crystal, space group, method, atomic volume [Å³ per atom], observed
orthorhombic BiNbO4, Pnna, r2SCAN, 14.0, volume 13.83 Å³/atom (diffraction)
Sr2YNbO6, P21/c, HSE06, 14.0, "volume 14.05 Å³/atom (293 K, diffraction)"
hcp Zr, -, r2SCAN+D4, 23.4, volume 23.28 Å³/atom (diffraction)
β-MgMoO4, -, SCAN, 13.2, "volume 13.23 Å³/atom (293 K, diffraction)"
B1 YN, -, BLYP, 15.2, volume 14.50 Å³/atom (diffraction)
zinc-blende CdS, -, r2SCAN, 25.3, volume 24.81 Å³/atom (diffraction)
orthorhombic GdSi, Pnma, HSEsol, 21.8, volume 22.12 Å³/atom (diffraction)
cubic Cs2NaBiCl6, Fm-3m, revPBE+D3, 32.9, "volume 31.87 Å³/atom (298 K, diffraction)"